First-principles data

Q: What does DFT-HSE06 give for Mg2HfO4 (C2/m)?
A: The a-axis lattice constant is 10.97 Å, the b-axis length is 3.289 Å, the c-axis lattice parameter is 5.117 Å, the ρ is 5.459 g/cm^3, the mean nearest-neighbor separation is 1.975 Å and the lattice angle β of the conventional cell is 106.5 °.

Q: What does DFT-r2SCAN give for NaCl-type magnesium selenide?
A: The a-axis lattice constant is 5.472 Å, the ρ is 4.186 g/cm^3, the mean nearest-neighbor separation is 2.736 Å and the average distance from Se to its 6 nearest neighbors is 2.736 Å.
Experiment gives it a = 5.45 Å (rock-salt, 298 K) and a density of 4.21 g/cm³ (rock salt).

Q: What does DFT-r2SCAN give for Rb3Li2I5 (Immm)?
A: The a-axis lattice constant is 4.558 Å, the b-axis length is 6.248 Å, the c-axis lattice parameter is 27.28 Å, the ρ is 3.868 g/cm^3 and the mean nearest-neighbor separation is 3.199 Å.

Q: What does DFT-r2SCAN give for ordered Ga0.5Al0.5P (No. 115)?
A: The a-axis lattice constant is 3.864 Å, the c-axis lattice parameter is 5.457 Å, the ρ is 3.233 g/cm^3, the mean nearest-neighbor separation is 2.365 Å and the min. NN distance for Ga is 2.367 Å.

Task: estimate the DFT-r2SCAN result for wurtzite silicon carbide.
Answer: a-axis lattice constant 3.074 Å, c-axis lattice parameter 5.047 Å, ρ 3.223 g/cm^3, mean nearest-neighbor separation 1.882 Å, shortest C–neighbor distance in the first coordination shell 1.882 Å and d_max from C to its first coordination shell 1.897 Å
In the lab, SiC (P63mc) shows a = 3.08, c = 5.05 Å (2H (wurtzite)) and a density of 3.2 g/cm³ (2H wurtzite, single crystal, X-ray density, X-ray diffraction).

Task: estimate the DFT-r2SCAN result for orthorhombic yttrium orthoaluminate ((001) biaxial strain, ε = -1.6%).
Answer: a-axis lattice constant 5.241 Å, b-axis length 7.260 Å, c-axis lattice parameter 5.239 Å, ρ 5.461 g/cm^3, mean nearest-neighbor separation 1.959 Å and shortest Y–neighbor distance in the first coordination shell 2.253 Å
As measured, YAlO3 (perovskite, Pnma) has a = 3.68 Å (pseudocubic one-formula cell, on the paper's own axes). As measured, unstrained YAlO3 (Pnma) has a density of 5.37 g/cm³ (298 K, Ce-activated).

Q: What does DFT-HSE06 give for Ba2Sr2P2O (No. 139)?
A: The a-axis lattice constant is 4.864 Å, the c-axis lattice parameter is 16.77 Å, the ρ is 4.418 g/cm^3, the mean nearest-neighbor separation is 2.808 Å, the shortest Sr–neighbor distance in the first coordination shell is 2.432 Å and the d_max from Sr to its first coordination shell is 2.432 Å.

Q: What does DFT-r2SCAN give for Ta4Nb4MnFe (No. 65) (uniaxial strain ε = +1.6% along [010])?
A: The a-axis lattice constant is 4.470 Å, the b-axis length is 16.50 Å, the c-axis lattice parameter is 4.472 Å, the ρ is 12.14 g/cm^3, the mean nearest-neighbor separation is 2.739 Å and the shortest Fe–neighbor distance in the first coordination shell is 2.699 Å.

Q: What does DFT-r2SCAN give for Ca2AuAg (No. 123)?
A: The a-axis lattice constant is 5.134 Å, the c-axis lattice parameter is 3.670 Å, the ρ is 6.609 g/cm^3 and the mean nearest-neighbor separation is 3.155 Å.

Task: estimate the DFT-r2SCAN result for SrBrI (No. 129).
Answer: a-axis lattice constant 5.026 Å, c-axis lattice parameter 8.349 Å, ρ 4.636 g/cm^3 and mean nearest-neighbor separation 3.223 Å

Q: What does DFT-r2SCAN give for NaLiAg2HfS4 (No. 111) ((001) biaxial strain, ε = +1%)?
A: The a-axis lattice constant is 6.107 Å, the c-axis lattice parameter is 6.073 Å, the ρ is 4.049 g/cm^3, the mean nearest-neighbor separation is 2.508 Å, the shortest Hf–neighbor distance in the first coordination shell is 2.395 Å and the d_max from Hf to its first coordination shell is 2.395 Å.

Q: What does DFT-PBEsol give for cadmium diarsenide (CdAs2) (No. 98)?
A: The a-axis lattice constant is 7.959 Å, the c-axis lattice parameter is 4.672 Å, the ρ is 5.885 g/cm^3, the mean nearest-neighbor separation is 2.533 Å, the shortest As–neighbor distance in the first coordination shell is 2.453 Å and the d_max from As to its first coordination shell is 2.692 Å.
When it is measured, a = 7.95, c = 4.67 Å (powder, X-ray diffraction) and the density is 5.86 g/cm³ (293 K).

Q: What does DFT-PBEsol give for Pt3Pd3Ag3In2Ga (Cmm2)?
A: The a-axis lattice constant is 4.204 Å, the b-axis length is 12.54 Å, the c-axis lattice parameter is 7.245 Å, the ρ is 13.28 g/cm^3 and the mean nearest-neighbor separation is 2.704 Å.

Q: What does DFT-r2SCAN give for NbSbP2O10 (No. 99)?
A: The a-axis lattice constant is 6.441 Å, the c-axis lattice parameter is 3.935 Å, the ρ is 4.441 g/cm^3, the mean nearest-neighbor separation is 1.626 Å, the shortest Nb–neighbor distance in the first coordination shell is 1.776 Å and the d_max from Nb to its first coordination shell is 2.158 Å.

Q: What does DFT-r2SCAN give for MgCu2SiS4 (No. 31) ((010) biaxial strain, ε = -3.6%)?
A: The a-axis lattice constant is 7.272 Å, the b-axis length is 6.647 Å, the c-axis lattice parameter is 5.948 Å, the ρ is 3.554 g/cm^3, the mean nearest-neighbor separation is 2.193 Å and the shortest S–neighbor distance in the first coordination shell is 2.118 Å.
As measured, MgCu2SiS4 (Pmn21) has a = 7.563, b = 6.448, c = 6.179 Å (293 K, diffraction, on the paper's own axes). As measured, unstrained MgCu2SiS4 (orthorhombic, Pmn21) has a density of 3.392 g/cm³ (from X-ray cell).

Task: estimate the DFT-r2SCAN result for FePd2Cu (No. 123) (uniaxial strain ε = +1.5% along [001]).
Answer: a-axis lattice constant 2.748 Å, c-axis lattice parameter 7.176 Å, ρ 10.18 g/cm^3, mean nearest-neighbor separation 2.643 Å, shortest Cu–neighbor distance in the first coordination shell 2.641 Å and d_max from Cu to its first coordination shell 2.748 Å

Task: estimate the DFT-r2SCAN result for Ba2SeH2 (No. 164) (at 4 GPa).
Answer: a-axis lattice constant 4.427 Å, c-axis lattice parameter 7.315 Å, ρ 4.757 g/cm^3, mean nearest-neighbor separation 2.739 Å, shortest Ba–neighbor distance in the first coordination shell 2.625 Å and d_max from Ba to its first coordination shell 2.696 Å

Task: estimate the DFT-r2SCAN result for ordered TlCd0.5Zn0.5F3 (No. 123) ((001) biaxial strain, ε = +2.4%).
Answer: a-axis lattice constant 4.403 Å, c-axis lattice parameter 8.313 Å, ρ 7.219 g/cm^3, mean nearest-neighbor separation 2.264 Å, shortest F–neighbor distance in the first coordination shell 1.914 Å and d_max from F to its first coordination shell 2.201 Å

Task: estimate the DFT-r2SCAN result for BaTiN2 (I-42d) (at 10 GPa).
Answer: a-axis lattice constant 5.712 Å, c-axis lattice parameter 7.655 Å, ρ 5.670 g/cm^3, mean nearest-neighbor separation 2.091 Å, shortest Ti–neighbor distance in the first coordination shell 1.892 Å and d_max from Ti to its first coordination shell 1.892 Å

Task: estimate the DFT-HSE06 result for Ag2SiSe3 (No. 14) (uniaxial strain ε = -1.2% along [010]).
Answer: a-axis lattice constant 6.972 Å, b-axis length 6.918 Å, c-axis lattice parameter 14.00 Å, ρ 5.354 g/cm^3, mean nearest-neighbor separation 2.401 Å and shortest Si–neighbor distance in the first coordination shell 2.242 Å

Q: What does DFT-r2SCAN give for NaAgF2 (No. 194)?
A: The a-axis lattice constant is 3.234 Å, the c-axis lattice parameter is 11.66 Å, the ρ is 5.310 g/cm^3 and the mean nearest-neighbor separation is 2.321 Å.

Task: estimate the DFT-r2SCAN result for ZrMoN (P4/nmm).
Answer: a-axis lattice constant 3.217 Å, c-axis lattice parameter 7.805 Å, ρ 8.273 g/cm^3 and mean nearest-neighbor separation 2.221 Å

Task: estimate the DFT-HSE06 result for ordered PbS0.25Se0.5Te0.25 (No. 160).
Answer: a-axis lattice constant 4.386 Å, c-axis lattice parameter 42.99 Å, ρ 7.972 g/cm^3, mean nearest-neighbor separation 3.073 Å, shortest S–neighbor distance in the first coordination shell 3.014 Å and d_max from S to its first coordination shell 3.017 Å

Task: estimate the DFT-r2SCAN result for BiSO (I4/mmm).
Answer: a-axis lattice constant 3.929 Å, c-axis lattice parameter 14.69 Å, ρ 7.528 g/cm^3, mean nearest-neighbor separation 2.249 Å and average distance from Bi to its 4 nearest neighbors 2.339 Å

Task: estimate the DFT-r2SCAN result for indium nitride (InN).
Answer: a-axis lattice constant 3.551 Å, c-axis lattice parameter 5.728 Å, ρ 6.839 g/cm^3, mean nearest-neighbor separation 2.164 Å and average distance from In to its 4 nearest neighbors 2.166 Å
As measured, it has a = 3.54, c = 5.704 Å (hexagonal) and a density of 6.88 g/cm³ (wurtzite, 300 K).

Task: estimate the DFT-r2SCAN result for HfZrMoRh (No. 99) (at 3 GPa).
Answer: a-axis lattice constant 3.272 Å, c-axis lattice parameter 6.557 Å, ρ 11.09 g/cm^3, mean nearest-neighbor separation 2.829 Å, shortest Zr–neighbor distance in the first coordination shell 2.835 Å and d_max from Zr to its first coordination shell 2.852 Å

Q: What does DFT-PBEsol give for MgNi2As2 (Fmmm)?
A: The a-axis lattice constant is 5.712 Å, the b-axis length is 5.660 Å, the c-axis lattice parameter is 9.446 Å, the ρ is 6.341 g/cm^3, the mean nearest-neighbor separation is 2.467 Å and the average distance from As to its 5 nearest neighbors is 2.337 Å.

Q: What does DFT-r2SCAN give for TiTaWAl (No. 216)?
A: The a-axis lattice constant is 6.396 Å, the ρ is 11.16 g/cm^3 and the mean nearest-neighbor separation is 2.770 Å.

Q: What does DFT-r2SCAN give for In5AlAs2Sb4 (No. 156) ((0001) biaxial strain, ε = +2%)?
A: The a-axis lattice constant is 4.575 Å, the c-axis lattice parameter is 21.76 Å, the ρ is 5.213 g/cm^3, the mean nearest-neighbor separation is 2.725 Å, the shortest Al–neighbor distance in the first coordination shell is 2.451 Å and the d_max from Al to its first coordination shell is 2.710 Å.

Task: estimate the DFT-r2SCAN result for TiNi3Zn2 (No. 123).
Answer: a-axis lattice constant 2.771 Å, c-axis lattice parameter 9.473 Å, ρ 8.101 g/cm^3 and mean nearest-neighbor separation 2.501 Å

Q: What does DFT-r2SCAN give for dicobalt boride (Co2B) (No. 140) ((001) biaxial strain, ε = +0.8%)?
A: The a-axis lattice constant is 4.960 Å, the c-axis lattice parameter is 4.226 Å, the ρ is 8.223 g/cm^3, the mean nearest-neighbor separation is 2.122 Å, the shortest Co–neighbor distance in the first coordination shell is 2.126 Å and the d_max from Co to its first coordination shell is 2.692 Å.
Experimentally, unstrained Co2B (CuAl2 type, I4/mcm) has a = 5.016, c = 4.22 Å (X-ray powder diffraction). Experimentally, unstrained Co2B (I4/mcm) has a density of 8.048 g/cm³ (X-ray).

Task: estimate the DFT-r2SCAN result for SiGe2 (No. 8).
Answer: a-axis lattice constant 6.843 Å, b-axis length 11.85 Å, c-axis lattice parameter 3.950 Å, ρ 4.402 g/cm^3, mean nearest-neighbor separation 2.408 Å and average distance from Si to its 4 nearest neighbors 2.404 Å